DFT results

Compound & Symmetry & Case & Method & Remark & Result & measured \\
\hline
Al3Ga4As3Sb4 & R3m, No. 160 & - & PBEsol & - & cell volume per atom 26.2 Å3/atom & - \\
BaSeI & Immm, No. 71 & - & PBEsol+D3(BJ) & - & calculated band-gap energy 1.96 eV & - \\
IrTa & Cmmm, No. 65 & lattice parameters set to VIr values & optB86b-vdW & - & N(E) within ~0.2 eV of EF 0.634 states/eV per atom; average Fermi velocity 4.279 10⁵ m/s & - \\
Cd3Mg2S3Te2 & R3m, No. 160 & uniaxial strain ε = +0.8% along [11-20] & HSE06 & - & cell volume per atom 28.3 Å3/atom & - \\
Pd7V & I4/mmm, No. 139 & uniaxial strain ε = +2% along [110] & HSE06 & - & cell volume per atom 14.7 Å3/atom & - \\
WGeSi & C2/m, No. 12 & - & PBEsol & - & K0 212 GPa & - \\
Ca4GeP & P4/mmm, No. 123 & - & r2SCAN & - & ρ0λ along c 26.51 10⁻¹⁶ Ω m² & - \\
BFCl2 & Cmcm, No. 63 & P = 1.5 GPa & HSE06+D3 & - & maximum first-shell B–neighbour separation r_max 1.319 Å; ΔV/V0 -17.08 % & - \\
MgCaRb2Sb2 & P-4m2, No. 115 & - & SOGGA & - & K0 21 GPa & - \\
wolframite-type zinc tungsten oxide & - & - & PBEsol & - & ε(0) 19.0 & static permittivity = 15 (microwave permittivity) \\
SnZn2SiO6 & R3, No. 146 & under biaxial strain of +3.6% in the (11-20) plane & CHGNet 0.3.0+D3(BJ) (machine-learned potential) & - & elastic strain energy 20.03 meV/atom; average of the two in-plane principal stresses (tension taken as positive) 8.737 GPa & - \\
Al2GaBAs4 & Amm2, No. 38 & - & PBEsol & without LO-TO splitting & maximum zone-center phonon frequency (no LO-TO splitting) 541 cm-1 & - \\
NaCl-type indium monophosphide & - & under biaxial strain of -0.5% in the (110) plane & GFN1-xTB (tight binding) & - & cell volume per atom 20.0 Å3/atom & unstrained InP (F-43m): volume = 25.03 Å³/atom (diffraction) \\
copper indium selenide & R3m, No. 160 & - & LDA & - & N(E) within ~0.2 eV of EF 0.122 states/eV per atom & - \\
Ag3Ni2Rh & P4/mmm, No. 123 & lattice parameters set to RhNi2Zn3 values & HSE06 & doubtful; without LO-TO splitting & maximum zone-center phonon frequency (no LO-TO splitting) 290 cm-1 & - \\
SnCu2Te3 & Imm2, No. 44 & under biaxial strain of +0.8% in the (001) plane & HSE06 & - & cell volume per atom 29.2 Å3/atom & - \\
CuFrS & Cmcm, No. 63 & - & PBEsol+SOC & doubtful: it includes the strain energy of another functional's geometry & ΔHf -0.71 eV/atom & - \\
LiTa2NbO8 & Cm & - & r2SCAN+D3(BJ)-ATM & doubtful: it includes the strain energy of another functional's geometry & ΔHf -2.90 eV/atom & - \\
InLiCs2Cl6 & P-3m1, No. 164 & uniaxial strain ε = +0.75% along [1-100] & PET-OMat-S (machine-learned potential) & - & cell volume per atom 31.1 Å3/atom & unstrained InLiCs2Cl6 (R-3m): volume = 28.02 Å³/atom (diffraction) \\
Zn5S2SeTe2 & I-4m2, No. 119 & - & DSH & - & calculated minimum vertical band gap 2.365 eV & - \\
Ca2SrO3 & P-3m1, No. 164 & - & r2SCAN & without LO-TO splitting & maximum zone-center phonon frequency (no LO-TO splitting) 503 cm-1 & - \\
iron thiogermanate & I-42m, No. 121 & - & vdW-DF-cx & doubtful: it includes the strain energy of another functional's geometry & ΔHf -0.39 eV/atom & - \\
AlSb & F-43m & +1.5% biaxial strain in the (110) plane, other dimensions held & AM05 & - & calculated band-gap energy 1.10 eV & unstrained AlSb (F-43m): band gap = 1.6 eV \\
Ta6C5 & C2/m & +2% biaxial strain in the (001) plane & BEEF-vdW & - & N(E) within ~0.4 eV of EF 0.332 states/eV per atom; elastic strain energy 14.71 meV/atom; average of the two in-plane principal stresses (tension taken as positive) 9.515 GPa & - \\
InKCl3 & R3, No. 146 & under biaxial strain of -1% in the (0001) plane & HSEsol & - & calculated minimum vertical band gap 3.297 eV & - \\
AlAgY & P-6m2, No. 187 & - & HSEsol+SOC & - & N(E) within ~0.4 eV of EF 0.437 states/eV per atom & - \\
MoCs2OF5 & I4mm, No. 107 & - & PET-OMat-S (machine-learned potential) & without LO-TO splitting & maximum zone-center phonon frequency (no LO-TO splitting) 846 cm-1 & - \\
Ga4MgO7 & C2/c, No. 15 & - & GFN1-xTB (tight binding) & - & cell volume per atom 13.3 Å3/atom & - \\
Al2Ga3BP6 & P3m1, No. 156 & - & PBEsol & without LO-TO splitting & maximum zone-center phonon frequency (no LO-TO splitting) 717 cm-1 & - \\
Sc2SiTe & R-3m & - & PBEsol & - & K0 74 GPa & - \\
BaSr2O3 & Immm & - & AM05 & - & cell volume per atom 18.4 Å3/atom & - \\
dirubidium selenide & Fdd2, No. 43 & - & HSE06 & - & calculated band-gap energy 2.58 eV & - \\